{"compound": "tetragonal CuMg₃₀MnO₃₂", "space_group": "P4/mmm, #123", "method": "r2SCAN+U", "bulk modulus B [GPa]": 166}
{"compound": "Ni2O3", "space_group": "R-3c", "method": "r2SCAN", "bulk modulus B [GPa]": 235}
{"compound": "tetragonal Ga₄GeBi₂Te", "space_group": "I4̄2m, #121", "method": "r2SCAN+rVV10", "bulk modulus B [GPa]": 49}
{"compound": "rhombohedral Mg₃Al₂Se₆", "space_group": "R3, #146", "method": "r2SCAN+rVV10", "bulk modulus B [GPa]": 37}
{"compound": "orthorhombic La₂Cu₂O₅", "space_group": "Pbam, #55", "method": "r2SCAN+U", "bulk modulus B [GPa]": 133}
{"compound": "orthorhombic Zr₃S₄", "space_group": "Cmmm, #65", "method": "r2SCAN", "bulk modulus B [GPa]": 103}
{"compound": "orthorhombic PdSeS", "space_group": "P2₁2₁2₁, #19", "method": "r2SCAN+rVV10", "bulk modulus B [GPa]": 49}
{"compound": "orthorhombic Th₃OsPt₂", "space_group": "Pnma, #62", "method": "r2SCAN", "bulk modulus B [GPa]": 119}
{"compound": "monoclinic PdGeTe₄", "space_group": "P2/m, #10", "method": "r2SCAN+rVV10", "bulk modulus B [GPa]": 65}
{"compound": "monoclinic Sr₇Mn₄O₁₃", "space_group": "P2₁/c, #14", "method": "r2SCAN+U", "bulk modulus B [GPa]": 91}
{"compound": "rhombohedral Sr₂Hf₇O₁₆", "space_group": "R3̄, #148", "method": "r2SCAN", "bulk modulus B [GPa]": 197}
{"compound": "Y4Ni3Al", "space_group": "Pmm2", "method": "r2SCAN", "bulk modulus B [GPa]": 73}
{"compound": "KBaPSe4", "space_group": "Pnma", "method": "r2SCAN+rVV10", "bulk modulus B [GPa]": 20}
{"compound": "YAlSe3", "space_group": "Pnma", "method": "r2SCAN", "bulk modulus B [GPa]": 69}
{"compound": "tetragonal HgCdTe₂", "space_group": "P4̄m2, #115", "method": "r2SCAN+rVV10", "bulk modulus B [GPa]": 43}
{"compound": "trigonal Ti₈Al₄CN₃", "space_group": "P3̄m1, #164", "method": "r2SCAN", "bulk modulus B [GPa]": 162}
{"compound": "MgAuZn", "space_group": "Cmcm", "method": "r2SCAN", "bulk modulus B [GPa]": 85}
{"compound": "Zn3As2O6", "space_group": "P21/c", "method": "r2SCAN", "bulk modulus B [GPa]": 33}
{"compound": "monoclinic LiCa₃Zr₃TaO₁₂", "space_group": "P2₁, #4", "method": "r2SCAN", "bulk modulus B [GPa]": 151}
{"compound": "orthorhombic BaCrF₅", "space_group": "P2₁2₁2₁, #19", "method": "r2SCAN", "bulk modulus B [GPa]": 49}
{"compound": "FeSi-type manganese monosilicide", "method": "r2SCAN+rVV10", "bulk modulus B [GPa]": 194, "experiment": "bulk modulus 164 GPa"}
{"compound": "Sc6Te2Se", "space_group": "C2/m", "method": "r2SCAN", "bulk modulus B [GPa]": 74}
{"compound": "hexagonal nickel nitride", "method": "r2SCAN", "bulk modulus B [GPa]": 222}
{"compound": "monoclinic silicon pyrophosphate", "method": "r2SCAN+rVV10", "bulk modulus B [GPa]": 70}